{"formula": "HfO2", "sg": "Pca21", "case": "+0.5% [100] uniaxial strain", "measured": "unstrained HfO2 (phase not stated): band gap = 5.68 eV (approximate value)", "xc": "HSE06@PBE", "calculated energy gap [eV]": 6.24}
{"formula": "ordered PbZr0.5Hf0.5O3", "sg": "Fm-3m", "xc": "GW (G0W0 from PBE)", "calculated energy gap [eV]": 2.50}
{"formula": "zinc-blende Si0.5Ge0.5", "measured": "Si0.5Ge0.5 (alloy, amorphous): optical gap = 1.43 eV (film, hydrogenated a-Si,Ge:H, about 50 at.% Ge, magnetron sputtered, Tauc plot)", "xc": "HSE06@PBE", "calculated energy gap [eV]": 1.09}
{"formula": "Nb2MnSi6", "sg": "C222", "xc": "DFT-PBEsol", "calculated energy gap [eV]": 0.00}
{"formula": "ordered PbHf0.5Ti0.5O3", "sg": "Amm2", "xc": "DFT-r2SCAN", "calculated energy gap [eV]": 3.12}
{"formula": "Na2Be3S4", "sg": "P-6m2", "xc": "GW (G0W0 from PBEsol)", "calculated energy gap [eV]": 4.07}
{"formula": "GeAs2STe3", "case": "free-standing 2D crystal, constrained to the GeSb2STe3 lattice", "xc": "RPBE", "calculated energy gap [eV]": 0.17}
{"formula": "Ti2HfMoC4", "sg": "C2/m", "case": "-1.2% [010] uniaxial strain", "xc": "DFT-r2SCAN", "calculated energy gap [eV]": 0.00}
{"formula": "InGa6YN8", "sg": "P-42m", "xc": "DFT (LDA)", "calculated energy gap [eV]": 1.18}
{"formula": "2H-Au", "case": "+1.6% biaxial strain in (11-20), no Poisson relaxation", "measured": "unstrained Au (Fm-3m): band gap = 0 eV (a metal, no gap)", "xc": "PBE+D3", "calculated energy gap [eV]": 0.00}
{"formula": "Sn2STe", "sg": "Pm", "case": "on the lattice of Ge2STe", "xc": "r2SCAN+SOC", "calculated energy gap [eV]": 0.00}
{"formula": "Tl2As2SnS6", "sg": "P-3", "case": "+1% uniaxial strain along [0001]", "measured": "unstrained Tl2As2SnS6 (P-3): optical gap = 1.68 eV (at an unstated temperature, by diffuse reflectance)", "xc": "DFT-PBE", "calculated energy gap [eV]": 1.00}
{"formula": "InGaAs2", "sg": "R3m", "case": "on the lattice of InGaP2", "measured": "unstrained Ga0.5In0.5As (alloy, F-43m): band gap = 0.75 eV", "xc": "PBE+D3(BJ)", "calculated energy gap [eV]": 0.28}
{"formula": "ordered Cd0.5Zn0.5Te", "sg": "P3m1", "case": "+1.6% biaxial strain in (0001), no Poisson relaxation", "xc": "HSE06@PBE", "calculated energy gap [eV]": 1.57}
{"formula": "ordered Si2.5Ge0.5N4", "sg": "Pm", "case": "+1% equibiaxial strain in (001)", "xc": "PBE0@PBE", "calculated energy gap [eV]": 6.01}
{"formula": "SrAl2HfO6", "sg": "P4/mmm", "case": "under 15 GPa", "xc": "DFT-PBEsol", "calculated energy gap [eV]": 2.20}
{"formula": "HgZn2S3", "sg": "P63mc", "xc": "PBE0@PBE", "calculated energy gap [eV]": 2.31}
{"formula": "Ti5FeSn2", "sg": "Amm2", "case": "at 15 GPa", "xc": "rVV10", "calculated energy gap [eV]": 0.00}
{"formula": "Ta2TiVC4", "sg": "C2/m", "case": "+2% [010] uniaxial strain, lateral dimensions fixed", "xc": "DFT-PBE", "calculated energy gap [eV]": 0.00}
{"formula": "CuPt-ordered Ga0.5Al0.5As", "sg": "R3m", "case": "under 1 GPa", "xc": "DFT (LDA)", "calculated energy gap [eV]": 0.60}
{"formula": "Al2PAs", "sg": "R3m", "case": "+1.5% uniaxial strain along [0001]", "xc": "DFT (LDA)", "calculated energy gap [eV]": 1.28}
{"formula": "wurtzite LiF", "measured": "LiF (Fm-3m): band gap = 14.2 eV (bulk)", "xc": "RPBE", "calculated energy gap [eV]": 8.02}
{"formula": "ordered InGa0.5Al0.5S3", "sg": "R3", "case": "ordered R3 structure with 100% unlike-atom pairs", "xc": "HSE06+D3(BJ)-ATM", "calculated energy gap [eV]": 2.00}
{"formula": "PbCaTiSnO6", "sg": "F-43m", "xc": "DFT-PBEsol", "calculated energy gap [eV]": 3.06}
{"formula": "HfSiC2", "sg": "P63mc", "case": "+1% equibiaxial strain in (10-10)", "xc": "HSE06@PBE", "calculated energy gap [eV]": 1.71}
{"formula": "TiSnS4", "sg": "P-3m1", "xc": "PBE+D3(BJ)", "calculated energy gap [eV]": 0.26}
{"formula": "Li3Sb", "sg": "Fm-3m", "case": "-2.4% biaxial strain in the (111) plane", "measured": "unstrained Li3Sb (β, Fm-3m): band gap = 1.25 eV", "xc": "DFT-PBE", "calculated energy gap [eV]": 0.68}
{"formula": "BiSe2", "sg": "P63/mmc", "xc": "PBE+D3(BJ)", "calculated energy gap [eV]": 0.00}
{"formula": "AgCuIn4", "sg": "I422", "case": "-3% biaxial strain in the (110) plane", "xc": "revPBE", "calculated energy gap [eV]": 0.00}
{"formula": "NiTeSe", "sg": "P3m1", "xc": "DFT-r2SCAN", "calculated energy gap [eV]": 0.00}
{"formula": "Ba2LaRuO6", "sg": "P-1", "xc": "HSE06@PBE", "calculated energy gap [eV]": 2.15}
{"formula": "Bi2Se2Te", "case": "free-standing 2D crystal, isotropic in-plane strain of +0.8%", "xc": "RPBE+D3", "calculated energy gap [eV]": 1.12}